Relaxed structures from a DFT study of W on Zr's site in ZrO2 (P42/nmc)

They can include metastable forms and reference structures, such as a clean host or a free molecule. Learned potentials proposed many of the starting structures, and made any amorphous part.

A periodic cell (O40WZr19, charge +2), relaxed in r2SCAN with forces of up to 0.15 eV/Å left:
60
Lattice="3.6008 7.2017 -5.2272 3.6008 7.2017 5.2272 7.2017 -3.6008 -5.2272" pbc="T T T"
O 9.96 2.818 -8.091
O 8.067 4.452 -7.597
Zr 6.285 4.475 -6.587
Zr 9.87 4.481 -6.476
O 9.905 2.646 -5.461
O 6.304 2.752 -5.46
O 6.279 6.241 -5.536
O 13.458 9.939 -5.475
O 9.888 6.323 -5.436
O 8.017 0.907 -5
O 4.344 4.437 -5.027
O 8.19 4.49 -5.001
O 11.823 8.046 -4.98
O 8.031 8.11 -4.893
Zr 8.125 -0.871 -3.953
Zr 4.504 6.216 -3.983
Zr 8.081 6.266 -3.953
Zr 8.103 9.984 -3.982
Zr 4.534 2.677 -3.894
Zr 8.104 2.698 -3.922
Zr 11.621 6.298 -3.863
Zr 11.705 9.9 -3.923
O 2.693 2.626 -2.951
O 6.292 6.194 -2.922
O 9.85 9.782 -2.864
O 6.315 10.015 -2.926
O 6.365 -1.062 -2.818
O 9.895 2.611 -2.845
O 6.311 2.786 -2.845
O 9.84 6.46 -2.818
O 8.05 0.9 -2.384
O 4.48 4.483 -2.41
O 8.157 4.498 -2.385
O 11.744 8.149 -2.369
O 8.13 11.72 -2.409
O 4.563 0.873 -2.308
O 4.72 8.113 -2.223
O 7.888 8.096 -2.222
Zr 2.723 4.525 -1.36
Zr 6.323 4.465 -1.368
Zr 6.285 11.737 -1.369
Zr 2.702 0.898 -1.31
Zr 6.329 0.88 -1.256
Zr 9.879 4.519 -1.256
W 6.305 8.098 -1.303
Zr 9.94 8.12 -1.25
O 6.295 6.511 -0.393
O 6.313 9.688 -0.397
O 2.73 2.757 -0.311
O 6.353 2.661 -0.249
O 9.921 6.277 -0.209
O 4.661 4.561 0.2
O 7.986 4.553 0.247
O 0.974 0.889 0.334
O 4.398 8.111 0.305
O 8.207 8.088 0.305
Zr 4.472 6.32 1.335
Zr 8.187 6.3 1.363
O 6.314 6.372 2.277
O 4.443 8.126 2.919

A periodic cell (O40WZr19, atomic moments summing to 1.9 μB), relaxed in r2SCAN with forces of up to 0.22 eV/Å left:
60
Lattice="3.6008 7.2017 -5.2272 3.6008 7.2017 5.2272 7.2017 -3.6008 -5.2272" pbc="T T T"
O 9.924 2.763 -8.092
O 8.098 4.506 -7.545
Zr 6.319 4.498 -6.507
Zr 9.946 4.495 -6.542
O 6.276 2.699 -5.488
O 9.913 2.699 -5.477
O 6.29 6.299 -5.455
O 9.934 6.286 -5.483
O 13.494 9.906 -5.48
O 8.091 0.905 -4.951
O 4.458 4.497 -4.937
O 8.092 4.501 -4.929
O 8.101 8.085 -4.95
O 11.759 8.076 -4.94
Zr 8.117 -0.896 -3.908
Zr 4.495 2.688 -3.929
Zr 8.099 2.691 -3.901
Zr 4.513 6.297 -3.902
Zr 8.073 6.291 -3.889
Zr 11.689 6.278 -3.916
Zr 8.093 9.884 -3.904
Zr 11.713 9.877 -3.908
O 6.313 -0.937 -2.872
O 2.697 2.679 -2.9
O 9.899 2.68 -2.865
O 6.29 2.751 -2.879
O 9.883 6.381 -2.88
O 9.897 9.863 -2.879
O 6.305 10.056 -2.911
O 6.296 6.299 -2.81
O 4.52 0.904 -2.347
O 8.07 0.932 -2.326
O 4.483 4.511 -2.326
O 8.114 4.517 -2.32
O 11.719 8.128 -2.331
O 4.594 8.155 -2.314
O 8.012 8.155 -2.321
O 8.139 11.74 -2.319
Zr 2.701 0.894 -1.316
Zr 6.298 0.879 -1.285
Zr 2.693 4.507 -1.289
Zr 6.293 4.476 -1.298
Zr 9.896 4.491 -1.267
Zr 9.872 8.104 -1.32
Zr 6.304 11.679 -1.309
W 6.305 8.041 -1.218
O 2.708 2.696 -0.281
O 6.327 2.673 -0.259
O 9.886 6.303 -0.264
O 6.318 9.832 -0.311
O 6.314 6.307 -0.238
O 8.077 8.082 0.244
O 0.896 0.901 0.287
O 4.535 4.494 0.285
O 8.081 4.492 0.297
O 4.541 8.077 0.253
Zr 4.501 6.277 1.334
Zr 8.108 6.287 1.319
O 6.308 6.341 2.371
O 4.476 8.124 2.888

A periodic cell (O40WZr19, charge -2), relaxed in r2SCAN with forces of up to 0.40 eV/Å left:
60
Lattice="3.6008 7.2017 -5.2272 3.6008 7.2017 5.2272 7.2017 -3.6008 -5.2272" pbc="T T T"
O 9.866 2.65 -8.134
O 8.081 4.457 -7.599
Zr 9.931 4.494 -6.678
Zr 6.303 4.566 -6.482
O 6.666 2.743 -5.659
O 9.993 2.765 -5.527
O 10.062 6.232 -5.534
O 6.386 6.38 -5.467
O 13.563 9.857 -5.515
O 11.669 8.124 -4.956
O 8.229 0.873 -4.933
O 4.692 4.478 -4.942
O 8.149 4.572 -4.941
O 8.288 8.08 -4.78
Zr 8.027 2.708 -3.958
Zr 8.034 -0.992 -3.907
Zr 4.313 2.696 -3.852
Zr 4.47 6.309 -3.919
Zr 7.991 6.267 -3.864
Zr 11.604 6.339 -3.928
Zr 7.988 9.922 -3.888
Zr 11.631 9.938 -3.922
O 6.247 2.796 -2.957
O 6.246 -0.827 -2.877
O 9.874 2.627 -2.92
O 6.229 6.063 -2.917
O 9.833 6.394 -2.889
O 9.824 9.805 -2.931
O 6.221 10.131 -2.928
O 2.541 2.697 -2.763
O 4.433 8.097 -2.527
O 11.697 8.115 -2.368
O 4.434 0.961 -2.264
O 8.005 1.021 -2.321
O 4.38 4.41 -2.331
O 8.107 4.47 -2.342
O 8.113 11.7 -2.336
O 7.923 8.09 -2.036
Zr 2.55 0.902 -1.387
Zr 6.217 4.441 -1.418
Zr 6.232 11.71 -1.4
Zr 6.257 0.861 -1.258
Zr 9.845 4.481 -1.257
Zr 9.914 8.126 -1.336
Zr 2.626 4.48 -1.241
W 6.674 8.067 -0.488
O 6.353 2.729 -0.311
O 10.053 6.284 -0.319
O 2.76 2.612 -0.244
O 6.258 6.141 -0.218
O 6.334 10.025 -0.188
O 0.906 0.857 0.165
O 4.439 4.465 0.271
O 8.248 4.515 0.28
O 4.74 8.094 0.263
O 8.659 8.24 0.384
Zr 7.973 6.423 1.245
Zr 4.456 6.271 1.305
O 6.237 6.287 2.441
O 4.383 8.077 2.792

A periodic cell (O40WZr19, charge -1, atomic moments summing to 1 μB), relaxed in r2SCAN with forces of up to 0.16 eV/Å left:
60
Lattice="3.6008 7.2017 -5.2272 3.6008 7.2017 5.2272 7.2017 -3.6008 -5.2272" pbc="T T T"
O 9.921 2.747 -8.096
O 8.086 4.443 -7.555
Zr 9.956 4.508 -6.553
Zr 6.321 4.507 -6.508
O 6.418 2.712 -5.521
O 9.916 2.706 -5.487
O 6.319 6.316 -5.488
O 9.951 6.322 -5.512
O 13.522 9.907 -5.475
O 8.126 8.103 -4.974
O 8.171 0.886 -4.917
O 4.526 4.496 -4.935
O 8.146 4.53 -4.936
O 11.727 8.12 -4.936
Zr 8.101 -0.906 -3.886
Zr 4.426 2.702 -3.9
Zr 8.077 2.71 -3.932
Zr 4.517 6.296 -3.884
Zr 8.059 6.322 -3.905
Zr 11.673 6.324 -3.925
Zr 8.044 9.891 -3.893
Zr 11.699 9.928 -3.89
O 6.286 -0.974 -2.894
O 9.9 2.631 -2.878
O 6.268 2.739 -2.899
O 6.298 6.096 -2.907
O 9.877 6.366 -2.891
O 9.862 9.834 -2.895
O 6.285 10.058 -2.868
O 2.655 2.683 -2.836
O 4.487 0.893 -2.381
O 7.979 8.089 -2.358
O 8.047 0.929 -2.318
O 8.137 4.447 -2.319
O 4.443 4.458 -2.313
O 4.61 8.082 -2.275
O 11.709 8.128 -2.329
O 8.131 11.716 -2.311
Zr 9.82 8.115 -1.361
Zr 2.668 0.901 -1.312
Zr 6.281 0.918 -1.286
Zr 2.657 4.501 -1.259
Zr 6.284 4.49 -1.336
Zr 9.886 4.503 -1.252
Zr 6.286 11.72 -1.326
W 6.317 8.122 -1.058
O 6.33 2.702 -0.273
O 6.354 6.283 -0.256
O 9.958 6.305 -0.29
O 2.727 2.678 -0.247
O 6.31 9.942 -0.211
O 8.271 8.137 0.197
O 0.924 0.895 0.304
O 4.521 4.5 0.293
O 8.132 4.511 0.291
O 4.464 8.102 0.283
Zr 4.477 6.29 1.324
Zr 8.052 6.355 1.278
O 6.293 6.294 2.367
O 4.468 8.088 2.898

A periodic cell (O40WZr19, charge -1, atomic moments summing to 1.1 μB), relaxed in r2SCAN with forces of up to 0.16 eV/Å left:
60
Lattice="3.6008 7.2017 -5.2272 3.6008 7.2017 5.2272 7.2017 -3.6008 -5.2272" pbc="T T T"
O 9.928 2.748 -8.092
O 8.105 4.503 -7.549
Zr 6.331 4.513 -6.511
Zr 9.961 4.499 -6.549
O 6.279 2.709 -5.488
O 9.895 2.698 -5.48
O 6.281 6.31 -5.458
O 9.922 6.295 -5.49
O 13.491 9.908 -5.48
O 8.068 0.912 -4.949
O 4.454 4.503 -4.926
O 8.084 4.51 -4.926
O 8.093 8.096 -4.949
O 11.739 8.081 -4.944
Zr 8.121 -0.886 -3.91
Zr 4.501 2.697 -3.926
Zr 8.098 2.702 -3.902
Zr 4.522 6.311 -3.9
Zr 8.083 6.306 -3.885
Zr 11.698 6.277 -3.927
Zr 8.104 9.888 -3.887
Zr 11.721 9.883 -3.909
O 6.316 -0.942 -2.879
O 2.701 2.676 -2.897
O 6.291 2.733 -2.873
O 9.902 2.672 -2.871
O 9.892 6.363 -2.888
O 9.908 9.87 -2.871
O 6.305 10.031 -2.9
O 6.304 6.286 -2.808
O 4.515 0.891 -2.345
O 8.073 0.919 -2.328
O 4.488 4.498 -2.318
O 8.117 4.502 -2.318
O 4.59 8.137 -2.321
O 8.032 8.148 -2.327
O 11.724 8.117 -2.337
O 8.139 11.723 -2.313
Zr 2.699 0.906 -1.314
Zr 6.3 0.891 -1.286
Zr 2.7 4.511 -1.294
Zr 6.302 4.486 -1.287
Zr 9.897 4.495 -1.269
Zr 9.882 8.113 -1.32
Zr 6.304 11.674 -1.301
W 6.311 8.041 -1.228
O 2.682 2.703 -0.278
O 9.885 6.304 -0.273
O 6.294 9.84 -0.303
O 6.32 2.676 -0.249
O 6.314 6.302 -0.232
O 4.518 8.073 0.24
O 8.078 8.092 0.245
O 0.884 0.906 0.286
O 4.524 4.493 0.291
O 8.086 4.495 0.293
Zr 4.501 6.28 1.33
Zr 8.108 6.298 1.316
O 6.308 6.317 2.371
O 4.484 8.115 2.884

A periodic cell (O40WZr19, charge +1, atomic moments summing to 1 μB), relaxed in r2SCAN:
60
Lattice="3.6008 7.2017 -5.2272 3.6008 7.2017 5.2272 7.2017 -3.6008 -5.2272" pbc="T T T"
O 9.933 2.782 -8.102
O 8.08 4.469 -7.584
Zr 6.296 4.488 -6.568
Zr 9.892 4.491 -6.502
O 6.306 2.738 -5.476
O 9.905 2.667 -5.476
O 6.288 6.268 -5.524
O 9.9 6.321 -5.467
O 13.469 9.931 -5.486
O 8.045 0.906 -4.981
O 4.397 4.473 -4.992
O 8.162 4.499 -4.981
O 11.792 8.068 -4.969
O 8.063 8.108 -4.914
Zr 8.113 -0.877 -3.94
Zr 4.519 2.692 -3.912
Zr 8.102 2.701 -3.918
Zr 4.508 6.257 -3.944
Zr 8.093 6.28 -3.939
Zr 11.652 6.3 -3.89
Zr 8.096 9.948 -3.945
Zr 11.704 9.902 -3.922
O 9.903 2.644 -2.863
O 2.696 2.663 -2.93
O 6.303 2.759 -2.863
O 6.307 6.232 -2.912
O 9.874 9.823 -2.876
O 6.299 9.978 -2.914
O 6.341 -1.01 -2.849
O 9.866 6.415 -2.849
O 8.069 0.908 -2.366
O 4.487 4.502 -2.376
O 8.139 4.498 -2.367
O 11.729 8.139 -2.356
O 8.12 11.707 -2.376
O 4.538 0.882 -2.318
O 4.632 8.083 -2.239
O 7.975 8.127 -2.237
Zr 2.703 0.903 -1.308
Zr 6.318 0.897 -1.277
Zr 2.71 4.518 -1.341
Zr 6.313 4.489 -1.34
Zr 9.889 4.508 -1.276
W 6.303 8.104 -1.31
Zr 9.916 8.116 -1.274
Zr 6.294 11.719 -1.34
O 6.287 6.433 -0.378
O 6.328 9.773 -0.379
O 2.721 2.737 -0.298
O 6.342 2.675 -0.258
O 9.912 6.284 -0.241
O 4.609 4.533 0.235
O 0.943 0.896 0.313
O 8.016 4.537 0.259
O 4.429 8.112 0.298
O 8.182 8.094 0.3
Zr 4.486 6.312 1.315
Zr 8.155 6.305 1.337
O 6.308 6.342 2.298
O 4.467 8.125 2.909

A periodic cell (O40WZr19, charge -3, atomic moments summing to 0.9 μB), relaxed in r2SCAN with forces of up to 0.26 eV/Å left:
60
Lattice="3.6008 7.2017 -5.2272 3.6008 7.2017 5.2272 7.2017 -3.6008 -5.2272" pbc="T T T"
O 9.952 2.916 -8.174
O 8.1 4.526 -7.522
Zr 10.137 4.534 -6.639
Zr 6.363 4.418 -6.461
O 10.036 2.769 -5.561
O 9.827 6.253 -5.552
O 6.418 2.614 -5.475
O 6.368 6.294 -5.533
O 13.435 9.801 -5.485
O 4.538 4.456 -5.075
O 8.014 4.452 -4.865
O 8.164 8.121 -4.931
O 8.327 0.916 -4.803
O 11.303 8.16 -4.746
Zr 4.263 2.545 -4.125
Zr 8.061 6.291 -3.962
Zr 8.136 -1.003 -3.941
Zr 4.523 6.177 -3.945
Zr 11.678 6.33 -3.859
Zr 8.093 9.914 -3.902
Zr 11.712 9.94 -3.884
Zr 7.951 2.67 -3.813
O 6.341 -0.946 -2.956
O 6.292 6.017 -3.002
O 6.324 10.232 -2.989
O 6.153 2.69 -2.854
O 9.916 2.67 -2.905
O 9.825 6.349 -2.905
O 2.624 2.734 -2.754
O 9.87 9.875 -2.829
O 4.358 4.614 -2.358
O 8.218 11.748 -2.422
O 4.45 0.809 -2.344
O 8.097 4.387 -2.256
O 7.945 8.056 -2.326
O 11.732 8.214 -2.266
O 4.747 8.272 -2.295
O 8.048 1.047 -2.184
Zr 6.423 11.701 -1.451
Zr 2.638 0.869 -1.366
Zr 6.167 4.534 -1.413
Zr 9.795 8.068 -1.396
Zr 6.272 0.974 -1.224
Zr 9.874 4.446 -1.244
Zr 2.649 4.458 -1.187
W 6.55 8.286 -0.71
O 10.301 6.275 -0.432
O 6.391 6.222 -0.261
O 2.719 2.608 -0.241
O 6.284 2.828 -0.237
O 5.909 10.192 -0.19
O 4.452 4.494 0.231
O 8.452 7.857 0.235
O 0.929 0.772 0.266
O 8.323 4.544 0.343
O 4.564 8.132 0.264
Zr 4.45 6.299 1.257
Zr 7.998 6.264 1.422
O 6.227 6.315 2.373
O 4.446 8.099 2.848

A periodic cell (O96WZr47, charge -1, atomic moments summing to 1 μB), relaxed in r2SCAN:
144
Lattice="0 -7.2017 10.4544 7.2017 -10.8025 0 7.2017 10.8025 0" pbc="T T T"
O 4.499 0.901 0.248
O 4.489 -6.298 0.269
O 8.089 -6.31 0.273
O 4.49 -2.698 0.261
O 8.086 -2.699 0.258
O 11.681 -2.7 0.252
O 0.868 0.899 0.255
O 8.091 0.904 0.26
O 11.677 0.901 0.263
O 4.475 4.497 0.268
O 8.084 4.507 0.268
O 8.083 8.107 0.261
Zr 8.122 -8.122 1.317
Zr 4.492 -4.49 1.297
Zr 8.089 -4.509 1.296
Zr 11.69 -4.506 1.294
Zr 0.913 -0.884 1.312
Zr 4.464 -0.882 1.309
Zr 8.086 -0.892 1.301
Zr 11.694 -0.896 1.299
Zr 4.458 2.682 1.313
Zr 8.084 2.701 1.302
Zr 11.698 2.699 1.303
Zr 8.089 6.314 1.296
O 6.312 -8.133 2.328
O 2.688 -4.508 2.327
O 6.291 -4.51 2.322
O 9.89 -4.492 2.328
O 2.688 -1.042 2.327
O 6.273 -0.877 2.322
O 9.89 -0.896 2.325
O 13.505 -0.876 2.323
O 6.267 2.669 2.324
O 9.89 2.697 2.321
O 6.287 6.305 2.317
O 9.891 -7.999 2.363
O 4.414 0.881 2.846
O 8.168 -9.919 2.859
O 4.495 -6.32 2.878
O 8.077 -6.271 2.891
O 0.868 -2.735 2.89
O 4.511 -2.742 2.889
O 8.087 -2.69 2.872
O 11.694 -2.686 2.87
O 8.089 0.9 2.874
O 11.697 0.901 2.877
O 4.505 4.535 2.888
O 8.086 4.487 2.876
Zr 6.352 -9.898 3.881
Zr 2.689 -6.293 3.91
Zr 6.287 -6.297 3.918
Zr 9.892 -6.301 3.902
Zr 2.69 -2.687 3.898
Zr 6.295 -2.7 3.919
Zr 9.89 -2.7 3.91
Zr 13.484 -2.697 3.915
Zr 6.229 0.903 3.875
Zr 9.892 0.903 3.901
Zr 6.294 4.51 3.919
W 2.695 0.921 4.079
O 6.273 -11.707 4.932
O 6.274 -8.093 4.935
O 2.696 -4.496 4.948
O 9.896 -4.498 4.946
O 13.499 -4.493 4.948
O 6.33 -0.907 4.927
O 9.898 -0.903 4.934
O 6.341 2.716 4.925
O 9.895 2.71 4.933
O 9.895 -8.072 4.997
O 6.292 -4.499 4.95
O 2.704 -0.902 4.972
O 8.013 -9.897 5.445
O 4.601 0.91 5.432
O 4.469 -9.899 5.5
O 4.483 -6.293 5.492
O 8.084 -6.302 5.5
O 11.708 -6.302 5.496
O 0.893 -2.687 5.5
O 4.499 -2.69 5.498
O 8.104 -2.705 5.493
O 11.684 -2.703 5.492
O 8.122 0.903 5.499
O 8.107 4.517 5.495
Zr 8.083 -11.686 6.52
Zr 4.48 -8.103 6.513
Zr 8.087 -8.107 6.521
Zr 11.655 -8.113 6.518
Zr 0.882 -4.489 6.526
Zr 4.48 -4.49 6.521
Zr 8.084 -4.502 6.526
Zr 11.682 -4.502 6.524
Zr 4.45 -0.875 6.513
Zr 8.07 -0.891 6.512
Zr 11.679 -0.891 6.514
Zr 8.072 2.7 6.508
O 6.284 -11.697 7.546
O 6.283 -8.103 7.549
O 6.27 -0.893 7.542
O 6.273 2.698 7.542
O 9.872 -11.725 7.578
O 2.68 -8.1 7.553
O 9.876 -8.077 7.585
O 2.681 -4.5 7.568
O 6.281 -4.498 7.555
O 9.883 -4.497 7.559
O 13.483 -4.497 7.555
O 9.88 -0.893 7.551
O 8.078 -13.509 8.114
O 4.481 -9.9 8.11
O 8.088 -9.9 8.085
O 0.876 -6.298 8.104
O 4.481 -6.299 8.101
O 8.08 -6.292 8.105
O 11.679 -6.296 8.105
O 4.477 -2.71 8.113
O 8.08 -2.7 8.107
O 11.681 -2.699 8.109
O 4.46 0.903 8.074
O 8.075 0.903 8.108
Zr 6.277 -13.509 9.143
Zr 2.676 -9.9 9.136
Zr 6.279 -9.897 9.137
Zr 9.874 -9.896 9.145
Zr 2.679 -6.303 9.123
Zr 6.28 -6.297 9.136
Zr 9.88 -6.299 9.142
Zr 13.478 -6.301 9.134
Zr 2.678 -2.701 9.148
Zr 6.28 -2.703 9.135
Zr 9.88 -2.697 9.14
Zr 6.272 0.904 9.127
O 6.267 -15.305 10.167
O 6.29 -11.701 10.164
O 9.879 -11.701 10.171
O 2.685 -8.091 10.173
O 6.3 -8.1 10.161
O 9.881 -8.1 10.178
O 13.464 -8.103 10.156
O 2.681 -4.518 10.19
O 6.298 -4.498 10.166
O 9.884 -4.494 10.17
O 6.276 -0.897 10.159
O 9.886 -0.895 10.166

A periodic cell (O40WZr19, charge -1, net moment 1 μB), relaxed in HSE06 with forces of up to 0.11 eV/Å left:
60
Lattice="3.6008 7.2017 -5.2272 3.6008 7.2017 5.2272 7.2017 -3.6008 -5.2272" pbc="T T T"
O 9.908 2.72 -8.111
O 8.097 4.483 -7.535
Zr 9.967 4.509 -6.554
Zr 6.327 4.505 -6.489
O 6.379 2.693 -5.523
O 9.902 2.709 -5.51
O 6.328 6.325 -5.495
O 9.923 6.317 -5.525
O 13.531 9.897 -5.495
O 8.123 8.112 -4.958
O 8.171 0.888 -4.896
O 4.553 4.5 -4.906
O 8.105 4.518 -4.909
O 11.703 8.115 -4.914
Zr 8.116 -0.915 -3.894
Zr 4.452 2.713 -3.899
Zr 8.088 2.708 -3.914
Zr 4.507 6.322 -3.892
Zr 8.064 6.327 -3.905
Zr 11.683 6.308 -3.93
Zr 8.066 9.893 -3.893
Zr 11.692 9.912 -3.887
O 6.305 -0.938 -2.908
O 9.909 2.65 -2.898
O 2.664 2.66 -2.865
O 6.278 2.728 -2.906
O 6.288 6.12 -2.896
O 9.881 6.33 -2.907
O 9.877 9.859 -2.896
O 6.298 10.047 -2.866
O 4.56 8.086 -2.359
O 8.025 8.083 -2.373
O 4.505 0.903 -2.345
O 8.066 0.929 -2.292
O 4.443 4.444 -2.29
O 8.125 4.446 -2.29
O 11.692 8.106 -2.308
O 8.142 11.73 -2.289
Zr 2.689 0.903 -1.327
Zr 6.284 0.926 -1.282
Zr 2.649 4.503 -1.256
Zr 6.276 4.509 -1.327
Zr 9.893 4.49 -1.274
Zr 9.813 8.105 -1.345
Zr 6.301 11.706 -1.323
W 6.301 8.118 -1.126
O 2.724 2.68 -0.256
O 6.326 2.715 -0.277
O 9.929 6.306 -0.298
O 6.341 6.284 -0.244
O 6.308 9.942 -0.217
O 8.182 8.12 0.244
O 0.917 0.9 0.274
O 4.507 4.506 0.318
O 8.15 4.503 0.318
O 4.447 8.103 0.254
Zr 4.504 6.303 1.321
Zr 8.087 6.318 1.297
O 6.309 6.33 2.348
O 4.476 8.085 2.889

A periodic cell (O40WZr19, charge -1, net moment 1 μB), relaxed in DD-RSH-CAM with forces of up to 0.10 eV/Å left:
60
Lattice="3.6008 7.2017 -5.2272 3.6008 7.2017 5.2272 7.2017 -3.6008 -5.2272" pbc="T T T"
O 9.907 2.718 -8.122
O 8.098 4.478 -7.521
Zr 9.966 4.509 -6.552
Zr 6.328 4.507 -6.489
O 6.383 2.694 -5.536
O 9.905 2.708 -5.521
O 6.332 6.326 -5.508
O 9.929 6.318 -5.537
O 13.537 9.895 -5.507
O 8.176 0.889 -4.884
O 4.554 4.501 -4.892
O 8.106 4.519 -4.894
O 8.124 8.111 -4.947
O 11.704 8.117 -4.901
Zr 8.116 -0.914 -3.893
Zr 4.448 2.715 -3.899
Zr 8.085 2.708 -3.913
Zr 4.505 6.322 -3.891
Zr 8.061 6.328 -3.903
Zr 11.679 6.309 -3.934
Zr 8.065 9.892 -3.894
Zr 11.692 9.913 -3.884
O 6.303 -0.937 -2.922
O 9.906 2.645 -2.91
O 2.66 2.654 -2.88
O 6.277 2.73 -2.919
O 6.286 6.11 -2.908
O 9.88 6.332 -2.921
O 9.877 9.859 -2.908
O 6.298 10.062 -2.882
O 8.032 8.085 -2.364
O 4.504 0.906 -2.335
O 8.062 0.931 -2.279
O 4.438 4.441 -2.277
O 8.126 4.444 -2.276
O 4.553 8.087 -2.347
O 11.691 8.106 -2.296
O 8.144 11.733 -2.275
Zr 2.686 0.904 -1.329
Zr 6.281 0.927 -1.282
Zr 2.647 4.501 -1.254
Zr 6.273 4.511 -1.333
Zr 9.892 4.488 -1.271
Zr 9.814 8.107 -1.346
Zr 6.3 11.704 -1.328
W 6.301 8.114 -1.122
O 2.724 2.679 -0.27
O 6.325 2.717 -0.29
O 6.346 6.278 -0.253
O 9.93 6.307 -0.311
O 6.311 9.943 -0.23
O 0.919 0.901 0.288
O 4.507 4.505 0.332
O 8.159 4.501 0.332
O 4.45 8.101 0.27
O 8.184 8.122 0.256
Zr 4.501 6.302 1.323
Zr 8.088 6.319 1.292
O 6.311 6.333 2.334
O 4.473 8.08 2.905

A periodic cell (O40WZr19, charge -1, atomic moments summing to 1 μB), relaxed in HSE06 with forces of up to 0.12 eV/Å left:
60
Lattice="3.6008 7.2017 -5.2272 3.6008 7.2017 5.2272 7.2017 -3.6008 -5.2272" pbc="T T T"
O 9.906 2.718 -8.104
O 8.097 4.486 -7.541
Zr 9.963 4.511 -6.554
Zr 6.325 4.505 -6.49
O 6.367 2.691 -5.513
O 9.903 2.709 -5.504
O 6.325 6.324 -5.488
O 9.921 6.315 -5.516
O 13.53 9.897 -5.489
O 8.123 8.111 -4.963
O 8.168 0.888 -4.901
O 4.548 4.501 -4.914
O 8.101 4.515 -4.915
O 11.704 8.114 -4.92
Zr 8.118 -0.918 -3.891
Zr 4.458 2.712 -3.901
Zr 8.09 2.707 -3.911
Zr 4.506 6.325 -3.891
Zr 8.066 6.327 -3.903
Zr 11.689 6.301 -3.932
Zr 8.069 9.891 -3.891
Zr 11.692 9.911 -3.889
O 6.305 -0.933 -2.901
O 2.669 2.657 -2.859
O 6.281 2.725 -2.897
O 9.91 2.654 -2.892
O 6.287 6.137 -2.881
O 9.884 6.323 -2.901
O 9.879 9.862 -2.887
O 6.301 10.027 -2.848
O 4.553 8.09 -2.374
O 8.035 8.077 -2.382
O 4.507 0.903 -2.349
O 8.071 0.925 -2.298
O 4.446 4.447 -2.295
O 8.123 4.452 -2.297
O 11.693 8.105 -2.313
O 8.14 11.728 -2.296
Zr 2.69 0.904 -1.327
Zr 6.286 0.925 -1.283
Zr 2.652 4.503 -1.257
Zr 6.277 4.516 -1.322
Zr 9.894 4.49 -1.278
Zr 9.818 8.103 -1.343
Zr 6.302 11.701 -1.318
W 6.301 8.119 -1.156
O 6.325 2.715 -0.268
O 9.924 6.307 -0.289
O 2.724 2.682 -0.246
O 6.338 6.29 -0.236
O 6.302 9.936 -0.209
O 4.456 8.103 0.243
O 8.166 8.12 0.239
O 0.914 0.901 0.263
O 4.509 4.506 0.312
O 8.146 4.503 0.309
Zr 4.506 6.308 1.317
Zr 8.087 6.318 1.295
O 6.308 6.335 2.354
O 4.478 8.087 2.88

A periodic cell (O40WZr19, charge -1, atomic moments summing to 1 μB), relaxed in DD-RSH-CAM with forces of up to 0.11 eV/Å left:
60
Lattice="3.6008 7.2017 -5.2272 3.6008 7.2017 5.2272 7.2017 -3.6008 -5.2272" pbc="T T T"
O 9.906 2.707 -8.126
O 8.102 4.492 -7.528
Zr 9.964 4.516 -6.554
Zr 6.332 4.508 -6.481
O 6.368 2.686 -5.529
O 9.903 2.716 -5.526
O 6.329 6.333 -5.494
O 9.917 6.316 -5.529
O 13.544 9.898 -5.509
O 8.168 0.891 -4.891
O 4.551 4.496 -4.896
O 8.087 4.519 -4.898
O 8.134 8.112 -4.945
O 11.702 8.116 -4.906
Zr 8.128 -0.913 -3.893
Zr 4.454 2.706 -3.897
Zr 8.088 2.709 -3.908
Zr 4.503 6.333 -3.903
Zr 8.059 6.329 -3.902
Zr 11.685 6.303 -3.932
Zr 8.076 9.892 -3.896
Zr 11.69 9.912 -3.894
O 6.312 -0.922 -2.911
O 2.661 2.642 -2.871
O 6.28 2.713 -2.913
O 9.911 2.656 -2.913
O 6.281 6.13 -2.889
O 9.879 6.308 -2.909
O 9.885 9.875 -2.898
O 6.307 10.026 -2.86
O 4.544 8.082 -2.373
O 8.049 8.084 -2.368
O 4.508 0.91 -2.332
O 8.079 0.928 -2.285
O 4.441 4.424 -2.278
O 8.114 4.435 -2.279
O 11.689 8.092 -2.299
O 8.145 11.735 -2.277
Zr 2.687 0.908 -1.333
Zr 6.29 0.93 -1.286
Zr 2.652 4.505 -1.252
Zr 6.267 4.517 -1.323
Zr 9.895 4.491 -1.285
Zr 9.829 8.098 -1.336
Zr 6.307 11.7 -1.323
W 6.301 8.119 -1.16
O 2.719 2.681 -0.257
O 6.322 2.718 -0.279
O 9.913 6.306 -0.301
O 6.323 6.283 -0.239
O 6.3 9.944 -0.216
O 0.907 0.908 0.268
O 4.501 4.508 0.331
O 8.148 4.506 0.324
O 4.446 8.108 0.253
O 8.168 8.116 0.258
Zr 4.513 6.316 1.316
Zr 8.097 6.32 1.296
O 6.317 6.343 2.345
O 4.476 8.08 2.886
